{"formula": "MgCd4S2Se3", "sg": "Cm", "case": "Zn substituting for Cd (site 2 of 4), 1 in 12", "xc": "PET-OMAD-S (machine-learned potential)", "energy of substitution [eV]": -0.15}
{"formula": "MgV₂O₄", "sg": "I4₁/amd", "xc": "PBEsol", "remark": "not the ground state", "electronic DOS in a window of about ±0.4 eV centered on the Fermi energy [states/eV per atom]": 0.646, "spin polarization ratio near the Fermi energy [%]": 72.79, "largest local magnetic moment (spin contribution) [μB]": 1.497, "experiment": "ordered moment 0.7 μB (for V, neutron diffraction)"}
{"formula": "CaSc₄Pd₅(1 1 0) surface", "sg": "P4/mmm", "case": "7.0 Å thick film", "xc": "r2SCAN+D3(BJ)-ATM", "work function Φ [eV]": 3.46}
{"formula": "B1 PbSe", "case": "Lu replacing Pb, 25% Lu substitution", "xc": "r²SCAN", "theoretical largest energy gap near the Fermi level [eV]": 0.785, "theoretical electronic gap between occupied and empty levels [eV]": 0.000, "experiment": "undoped PbSe (cubic, Fm-3m): band gap 0.27 eV (300 K)"}
{"formula": "InAl2P2Sb", "sg": "Imm2", "xc": "r2SCAN+D3(BJ)-ATM", "theoretical band-gap energy [eV]": 0.90}
{"formula": "Ag2F5", "sg": "P-1", "case": "Cd substituting for Ag (site 3 of 4), 1 in 8", "xc": "PBEsol", "cell parameter a [Å]": 5.884, "lattice constant b [Å]": 5.889, "c-axis length [Å]": 7.550, "⟨d⟩ from the doped site to its 4 NNs [Å]": 2.156, "per-atom volume change ΔV/V0 [%]": -0.204}
{"formula": "ScAu₂Si(0 0 1) surface", "sg": "Cmcm", "case": "13.9 Å thick film", "xc": "LDA (VWN)", "remark": "doubtful: it includes the strain energy of another functional's geometry", "surface energy σ [J/m^2]": 1.75}
{"formula": "CaPd₄Bi₂(1 0 0) surface", "sg": "P4₂/mnm", "case": "8.0 Å thick film", "xc": "PBEsol", "electronic DOS in a window of about ±0.2 eV centered on the Fermi energy [states/eV per atom]": 0.513}
{"formula": "TaNb₂WMo₄", "sg": "P2/m", "xc": "PET-OMat-S (machine-learned potential)", "volume [A^3/atom]": 16.7}
{"formula": "Ca₄MgS₅", "sg": "Immm", "xc": "optB88-vdW", "theoretical largest energy gap near the Fermi level [eV]": 2.499, "theoretical electronic gap between occupied and empty levels [eV]": 2.499}
{"formula": "SnHgS₂(0 1 0) surface", "sg": "P-1", "case": "10.4 Å thick film", "xc": "PBEsol", "surface energy σ [J/m^2]": 0.47}
{"formula": "HgPtCl6", "sg": "C2/m", "case": "sheet, 1 layer", "xc": "r2SCAN+D3(BJ)", "valence band maximum below the vacuum level [eV]": 6.98}
{"formula": "Hf2Cu2Ga", "sg": "P4/mbm", "case": "(101) surface, 13.2 Å film", "xc": "HSE06", "work function Φ [eV]": 3.61}
{"formula": "KZn₄P₃", "sg": "R-3m", "case": "As replacing P (6-fold site), 1/12 substitution", "xc": "r²SCAN", "cell parameter a [Å]": 4.026, "c-axis length [Å]": 34.34, "⟨d⟩ from the doped site to its 6 NNs [Å]": 2.594, "per-atom volume change ΔV/V0 [%]": 0.837}
{"formula": "Zr₂Pt₃PdSi₄", "sg": "P-4m2", "case": "neutral Si vacancy (site 2 of 3), 40 atoms per supercell, pure elements as reference", "xc": "PBEsol", "defect formation energy [eV]": 1.89}
{"formula": "SnSe₅", "sg": "C2/m", "xc": "HSE12s", "theoretical direct band gap [eV]": 1.409}